DFT results

Q: What does GGA-PBEsol give for cubic Ag₂O (at 6 gigapascals)?
A: The lowest Γ-point phonon frequency excluding acoustic modes (imaginary reported as negative) is 41.83 cm⁻¹.

Q: What does r2SCAN meta-GGA give for MoSiC₂ (space group R3m)?
A: The ρλ perpendicular to the c-axis is 15.40 10⁻¹⁶ Ω m² and the bulk resistivity × MFP, c direction is 55.62 10⁻¹⁶ Ω m².

Task: estimate the GGA-PBEsol result for 3R-CaSi₂ (at 2 gigapascals).
Answer: phonon-limited basal-plane resistivity at room temperature 38.19 μΩ cm, phonon-limited resistivity along the c axis at room temperature 26.30 μΩ cm, electron-phonon coupling constant λ 0.166 and electronic mean free path at room temperature 13.51 nm
Experimentally, CaSi2 (3-layer polytype, R-3m) at ambient pressure has a resistivity of 33.2 μΩ cm (polycrystal, 273 K).

Task: estimate the GW (G0W0@PBE) result for KH (space group Fm-3m).
Answer: theoretical energy band gap 6.11 eV

Task: estimate the optB88-vdW result for ordered Ge₀.₅Si₀.₅C (space group R3m) (biaxial ε∥ = +3%, (0001) plane).
Answer: theoretical minimum direct band gap 1.629 eV

Task: estimate the GGA-PBE result for hcp Cd (space group P6₃/mmc).
Answer: elastic-constant Debye temperature TD 104.8 K
When Cd (P63/mmc) is measured, the Debye temperature is 209 K (A3).

Q: What does HSE06@PBE give for cubic BN (+2% biaxial strain in (001), no Poisson relaxation)?
A: The theoretical energy band gap is 5.48 eV.
Measurements on unstrained BN (zincblende, F-43m) find a band gap of 6.4 eV (300 K).

Task: estimate the MACE-MPA-0 (machine-learned potential) result for InB2N2P (space group P3m1).
Answer: elastic modulus C11 -111.6 GPa, elastic modulus C12 483.1 GPa, elastic modulus C13 63.93 GPa, elastic modulus C33 304.8 GPa and elastic modulus C44 30.33 GPa

Task: estimate the r2SCAN meta-GGA result for TiNbCN (space group Pmm2).
Answer: average volume per atom 10.8 Å^3/atom

Task: estimate the DFT-LDA result for zinc-blende CdTe (space group F-43m).
Answer: directional harmonic mean hole mass ⟨1/mh*⟩⁻¹ 0.130 m_e
When CdTe (F-43m) is measured, the hole mass is 0.72 mₑ (of the heavy hole).

Task: estimate the DFT-LDA result for LiYSe₂ (space group R3̄m).
Answer: average volume per atom 21.5 Å^3/atom

Q: What does DFT-LDA give for B2 HfRu?
A: The bulk modulus B is 227 GPa.

Task: estimate the CHGNet 0.3.0 (machine-learned potential) result for Ca₂PdO₃ (space group Immm).
Answer: average volume per atom 13.6 Å^3/atom

Task: estimate the DFT-LDA result for TiAgIrAl (space group F4̄3m).
Answer: lowest Γ-point phonon frequency excluding acoustic modes (imaginary reported as negative) 89.24 cm⁻¹

Q: What does GGA-PBEsol give for rock-salt MgS (space group Fm3̄m)?
A: The average volume per atom is 17.4 Å^3/atom.
When it is measured, the volume is 17.61 Å³/atom (diffraction).

Q: What does GGA-PBE give for HfNbN2 (space group P-6m2)?
A: The DOS within ~0.2 eV of EF is 0.338 states/eV per atom and the mean Fermi velocity ⟨vF⟩ is 4.668 10⁵ m/s.

Q: What does r2SCAN meta-GGA give for CSi₇ (space group I4̄2m)?
A: The average volume per atom is 17.1 Å^3/atom.

Q: What does LAK give for β-tin Si (space group I4₁/amd)?
A: The DOS within ~0.4 eV of EF is 0.353 states/eV per atom.

Q: What does GGA-PBE give for AlB2-type ScB₂ (space group P6/mmm) (biaxial ε∥ = -1.6%, (101̄0) plane)?
A: The average volume per atom is 9.8 Å^3/atom.
Measurements on unstrained ScB2 (P6/mmm) find a volume of 10.08 Å³/atom (diffraction).

Task: estimate the GGA-PBEsol result for antiperovskite Sr3NSb (space group Pm-3m) (+1.6% biaxial strain in the (111) plane).
Answer: aggregate compressional wave velocity VP 4.521 km/s, transverse elastic wave velocity in the polycrystal 2.864 km/s and elastic-constant Debye temperature TD 310.1 K

Task: estimate the PET-OMat-S (machine-learned potential) result for hcp Hf (space group P6₃/mmc) (biaxial ε∥ = -1%, (0001) plane).
Answer: average volume per atom 22.1 Å^3/atom
Experimentally, unstrained Hf (P63/mmc) has a volume of 22.35 Å³/atom (diffraction).

Task: estimate the GGA-PBEsol result for rock-salt BaSe (space group Fm3̄m).
Answer: a-axis length 6.558 Å, density 5.094 g cm⁻³, ⟨dNN⟩ 3.279 Å, minimum first-shell coordination distance d_min of Ba 3.279 Å and maximum distance from Ba to its first-shell neighbors 3.279 Å
In the lab, it shows a = 6.59 Å (powder, X-ray diffraction) and a density of 4.937 g/cm³.

Q: What does GFN1-xTB (tight binding) give for TiO (space group P-6m2)?
A: The average volume per atom is 10.4 Å^3/atom.
In experiments on TiO (Fm-3m), the volume is 9.11 Å³/atom (diffraction).

Task: estimate the PET-OMAD-S (machine-learned potential) result for Ba3ZnCd2 (space group P-3m1).
Answer: bulk modulus B 23 GPa